Computed values

Tl2PbS2 [R-3m]; r²SCAN+rVV10; shear modulus G 16 GPa; modulus of elasticity 42 GPa
CdI [P63/mmc], temperature: 300; r²SCAN+rVV10; lattice thermal conductivity κ$_L$ in the c direction at 300 K from the phonon BTE with the r2SCAN functional 0.56 W/m·K
Nb19Ge5 [Pmmm], (012) surface; r2SCAN; surface energy σ 2.26 J m-2
tetragonal yttrium orthoniobate (YNbO$_4$) [I4$_1$/amd, No. 141]; HSE06; calculated smallest direct band-gap energy E$_g$,dir 5.77 eV; calculated density 4.69 g/cm^3; energy above the lowest-energy combination of other phases 98 meV per atom; vs measured: YNbO4 (C2/c): band gap = 4.4 eV (transmittance); YNbO4 (β-fergusonite, C2/c): density = 5.57 g/cm³ (calculated from cell)
Hg3TaW2S6 [Pmc21]; r²SCAN+rVV10; bulk modulus K 54 GPa
monoclinic KCa$_3$Al$_3$Ge$_3$O$_{14}$ [Cm, No. 8], gap: G0W0; the Bethe-Salpeter equation (on r²SCAN's bands); Bethe-Salpeter binding energy E$_b$ of the first singlet exciton 0.718 eV; energy of the first bright exciton relative to the lowest singlet exciton 0.000 meV; splitting between the lowest singlet and the first non-dark singlet 0.000 meV; total oscillator strength per unit volume of the lowest-energy bright exciton 0.18 per nm³; oscillator strength f of the lowest-energy bright exciton, maximized over light polarization 0.5 per nm³; energy of the lowest singlet exciton relative to the lowest triplet 122.7 meV
monoclinic BiAsO$_3$ [P2$_1$/c, No. 14], scheme: MBD-FI, parts: layers; HSE06+TS (on r²SCAN+D4's structures); exfoliation energy from HSE06 with the Tkatchenko–Scheffler correction 27.3 meV/Å^2
Y3CNS [P3m1]; HSEsol; calculated band gap E$_g$ 0.50 eV
monoclinic La$_2$Y$_5$Ac$_4$ScO$_{18}$ [P2$_1$/c, No. 14]; r2SCAN; static dielectric constant ε$_0$ 36.3
triclinic K$_3$BaYZrSb$_4$ [P1, No. 1]; r2SCAN; volume 41.6 Å³ per atom
rhombohedral zirconium selenite (Zr(SeO$_3$)$_2$) [R$\bar{3}$, No. 148]; r²SCAN+rVV10; formation energy -1.78 eV per atom; vs measured: Zr(SeO3)2 (phase not stated): formation enthalpy = -1609.5 kJ/mol (298.15 K, HF solution calorimetry)
tetragonal Be$_2$Al$_3$BS$_8$ [P$\bar{4}$, No. 81]; time-dependent LDA; position of the main maximum of −Im(1/ε) in TD-DFT 19.8 eV
orthorhombic Cs$_7$RbSn$_4$Br$_6$Cl$_{18}$ [Cmm2, No. 35], temperature: 300; Boltzmann equation in r²SCAN; r2SCAN Boltzmann-equation mean phonon linewidth relative to frequency at 300 K 8.60 %
orthorhombic WNiB$_2$ [Pmma, No. 51], (110) slab, no spin; r2SCAN; workfunction 4.95 eV
Zr2Si2AsSe [P4mm], spin-orbit: if heavy; r2SCAN; r2SCAN resistivity of a square wire of width 8 nm at 300 K, including any spin-orbit correction 47.9 micro-ohm cm
hexagonal Ir$_2$B [P6$_3$/mmc, No. 194]; the bands' velocities (r²SCAN, with PBEsol's spin-orbit correction); Drude plasma energy at the r2SCAN level, with any correction for the spin-orbit interaction 7.16 eV
tetragonal Ga$_2$SiTe [I$\bar{4}$2d, No. 122]; r²SCAN+rVV10; formation energy -0.18 eV per atom
rhombohedral Ti$_4$Ag$_9$C$_3$ [R$\bar{3}$m, No. 166]; r2SCAN; shear modulus G 53 GPa; modulus of elasticity 140 GPa
hexagonal Ti$_2$NbHgB$_4$ [P$\bar{6}$m2, No. 187]; PBEsol; shear modulus G 122 GPa; modulus of elasticity 304 GPa
Si19C4 [P-43n], temperature: 300; Boltzmann equation in r²SCAN; κ$_l$,avg (300 K, phonon BTE, r2SCAN) 53.42 W/m·K; lattice contribution to the thermal conductivity along the least conducting axis at 300 K, calculated by solving the BTE with the r²SCAN functional 53.42 W/m·K; κ$_L$ anisotropy (max/min) at 300 K from the r²SCAN phonon BTE 1.00; r2SCAN Boltzmann-equation mean phonon linewidth relative to frequency at 300 K 0.32 %; off-diagonal share of the lattice thermal conductivity at 300 K from r2SCAN Boltzmann transport 0.93 %
rhombohedral PoCO$_3$ [R3m, No. 160]; HSE06; calculated band gap E$_g$ 1.37 eV
GaVO4 [Cmcm]; r²SCAN with the gap of HSE06, with independent particles; k (film, λ = 193 nm) 0.89; index of refraction of the film at 193 nm 2.51
monoclinic LiCuO$_2$ [C2/m, No. 12], temperature: 300; r²SCAN+U; c-axis lattice thermal conductivity at 300 K from the Boltzmann transport equation with r2SCAN+U 6.16 W/m·K
trigonal Rh$_6$Sn$_5$Bi [P31m, No. 157], (0001) slab, another cut; r2SCAN; surface energy σ 1.24 J m-2